Crystal	Symmetry	Case	Method	Remark	Result	observed
niobium vanadium oxide (NbV3O10)	P1	at 1.5 GPa	DFT (PBEsol)	-	calculated band gap 1.32 eV	-
intermetallic Co2Cu	P-3m1	-	MACE-MPA-0 (machine-learned potential)	-	volume 11.3 Å³/atom	-
intermetallic Ta4CoCu3Al4	Amm2	at 5 GPa	DFT (r2SCAN)	-	lattice constant a 7.952 Å; lattice constant b 4.972 Å; lattice constant c 8.410 Å; density 10.80 g/cm³; mean distance to the nearest neighbour 2.518 Å; shortest distance from Co to its first shell of neighbours 2.360 Å	-
Cu2CdSiTe4	Ama2	+6.75% shear strain between [100] and [010]	DFT (LDA)	doubtful: the gap is so narrow that the bands may be crossed or inverted	calculated smallest direct gap 0.143 eV	-
PbGe3Te4	R3m	at 1 GPa	WC	-	calculated smallest direct gap 0.603 eV	-
uranium trioxide	P6/mmm	-	rVV10	-	energy of formation -3.19 eV/atom	UO3 (orthorhombic): formation enthalpy = -1223.8 kJ/mol (298 K)
MgAgInSe2S	P1	P1 order with 50% unlike pairs	DFT (PBEsol)	-	volume 25.7 Å³/atom	-
zirconium aluminum nitride (Zr7AlN2)	Fm-3m	-	hybrid DFT (HSE06)	-	lowest optical phonon at the zone centre (negative if imaginary) 71.64 cm⁻¹	-
tetragonal cesium tin bromide	-	+3% biaxial strain in the (001) plane	hybrid DFT (HSE06)	-	lattice constant a 8.454 Å; lattice constant c 5.823 Å; density 3.921 g/cm³; mean distance to the nearest neighbour 3.160 Å; shortest distance from Cs to its first shell of neighbours 3.973 Å; longest distance from Cs to its first shell of neighbours 4.227 Å	unstrained CsSnBr3 (P4/mbm): a = 8.179, c = 5.819 Å (270 K, synchrotron X-ray powder diffraction)
HfZrSTeSe2	Pm	-	r²SCAN+D3(BJ)	-	volume 26.3 Å³/atom	-
intermetallic Au4Ag4Sn	I4/mmm	-	OFR2	-	density of states within about 0.2 eV of the Fermi level 0.276 states/eV per atom	-
Fe2CrCSn	P4/mmm	-	DFT (LDA)	doubtful: it includes the strain energy of another functional's geometry	energy of formation 0.02 eV/atom	-